Calculated properties

1. WSTe (No. 186), freestanding sheet, 2 layers: DFT-LDA (remark: doubtful) ionization energy 3.47 eV
2. CuAsN2 (No. 122), (110) face, 6.4 Å film: MACE-MPA-0 (machine-learned potential) surface energy per unit area 0.44 J/m^2
3. bismuth disulfide (No. 12): PET-MAD-S 1.6 (machine-learned potential) cell volume per atom 25.1 Å^3/atom
4. IrPtAl3 (No. 156), (11-20) face, 8.4 Å film: WC electronic DOS in a window of about ±0.2 eV centered on the Fermi energy 0.476 states/eV per atom
5. hafnium(IV) chloride (No. 13): r²SCAN (remark: doubtful) reciprocal of the direction-averaged inverse hole effective mass 1.692 mₑ
6. RuCoNi (No. 156), (11-20) face, 3.8 Å film: vdW-DF-cx electron work function 4.10 eV
7. SnZnS2 (No. 166): rev-vdW-DF2 cell parameter a 3.849 Å, length of lattice vector c 46.63 Å
8. Hf2S3Se (No. 156), phosphorus incorporated on the sulfur sublattice (site 3 of 3), 1 in 12: PBE+D3(BJ) (remark: doubtful) net magnetic moment of the simulation cell (spin only) 0.202 Bohr magnetons, maximum site-projected spin moment 0.034 Bohr magnetons
9. barium metatitanate (No. 6), neutral titanium vacancy, 30-atom cell: GGA-PBEsol net magnetic moment of the simulation cell (spin only) 4 Bohr magnetons, maximum site-projected spin moment 0.379 Bohr magnetons
10. NbVO5 (Cm), (010) surface, 9.3 Å film: DFT-LDA CBM depth below vacuum 5.47 eV
11. Bi3SbTe6 (No. 6), freestanding sheet, 2 layers: HSE ionization energy 5.13 eV
12. WMoS2Te2 (P3m1), neutral Mo-on-W antisite (next to 6 Te), 36-atom cell: rev-vdW-DF2 mean radial displacement of the defect's first coordination shell (positive outward) -0.008 Å, displacement d_max of the most displaced host atom 0.009 Å
13. 3C-metallic silver, (111) face, 4.8 Å film: EAM (force field) surface energy per unit area 0.61 J/m^2; vs lab value: Ag (Fm-3m): mean surface energy = 1.14 J/m² (crystal-vapor)
14. Sn2BiSb3Te8 (No. 6), freestanding sheet, 2 layers: PBE0@PBE calculated band-gap energy 1.05 eV
15. half-Heusler yttrium platinum antimonide, neutral native yttrium interstitial, 48-atom cell: DFT-LDA (remark: doubtful) net magnetic moment of the simulation cell (spin only) 0.005 Bohr magnetons, maximum site-projected spin moment 0.001 Bohr magnetons
16. Mo4FeCoB4 (No. 83): PET-OMat-S (machine-learned potential) G_Hill 138.6 GPa, E_Hill 356.2 GPa, elastic stiffness constant C11 411.2 GPa, elastic stiffness constant C12 156.3 GPa, elastic stiffness constant C13 244.7 GPa, elastic stiffness constant C33 383.6 GPa
17. Hf2ZrTiS8 (No. 10), freestanding sheet, 3 layers: r2SCAN+rVV10 CBM depth below vacuum 5.66 eV
18. IrPd2NiSi2 (No. 156), (11-20) face, 5.9 Å film: PET-OMat-S (machine-learned potential) surface energy per unit area 1.59 J/m^2
19. Sn2CSi (No. 115), gallium incorporated on the tin sublattice, 1 in 16: r²SCAN ΔE_sub -0.22 eV
20. Ge5SiN8 (No. 6), indium incorporated on the germanium sublattice (site 3 of 5), 10% In: SCAN net magnetic moment of the simulation cell (spin only) 1 Bohr magnetons, maximum site-projected spin moment 0.438 Bohr magnetons
21. In2Ga2S2TeSe (No. 157), neutral gallium vacancy (site 4 of 4), 24-atom cell: PBE+D3(BJ) (remark: doubtful) net magnetic moment of the simulation cell (spin only) 0.314 Bohr magnetons, maximum site-projected spin moment 0.026 Bohr magnetons
22. 2H-tungsten(IV) telluride, freestanding sheet, 3 layers: HSE06@PBE calculated band-gap energy 1.23 eV; vs lab value: WTe2 (1T', 6-layer polytype): band gap = 0.06 eV (quantum spin Hall monolayer on bilayer graphene/6H-SiC, scanning tunneling spectroscopy)
23. LaSi2NbO8 (No. 119), (100) face, 10.4 Å film: WC CBM depth below vacuum 4.59 eV
24. face-centered cubic elemental rhodium, (001) face, 3.8 Å film: GGA-PBEsol electronic DOS in a window of about ±0.2 eV centered on the Fermi energy 2.254 states/eV per atom
25. Na3LiCu4O4 (No. 44): r²SCAN CBM effective mass 0.82 mₑ
26. Si4C3Ge (No. 115), neutral silicon vacancy (next to 4 C), 32-atom cell, from the pure elements: PET-OMat-S (machine-learned potential) formation energy 3.67 eV
27. Cu2WS2Se2 (No. 3), freestanding sheet, 1 layer: PBE+D3(BJ) calculated smallest direct gap 1.748 eV
28. PdMg3 (No. 221), (111) face, 4.8 Å film: DFT-LDA (remark: doubtful) electronic DOS in a window of about ±0.2 eV centered on the Fermi energy 0.513 states/eV per atom
29. Mg2HgZn2Te5 (No. 160): GGA-PBE CBM effective mass 0.07 mₑ
30. InCuGa2O4 (No. 187), mercury incorporated on the gallium sublattice, 1 in 8: MACE-MPA-0 (machine-learned potential) ΔE_sub 5.09 eV
31. silicon(IV) oxide (No. 182): GGA-PBEsol calculated widest DOS gap near the Fermi level EF 5.516 eV, calculated energy gap between occupied and unoccupied states 5.516 eV; vs lab value: SiO2 (phase not stated): band gap = 8.8 eV (approximate value)
32. Ge2SSe (Pmc21), sheet, 1 layer: HSE06@PBE calculated band-gap energy 1.83 eV; vs lab value: bulk Ge2SSe (alloy, Pnma): band gap = 1.38 eV (polarised absorption and photoreflectance)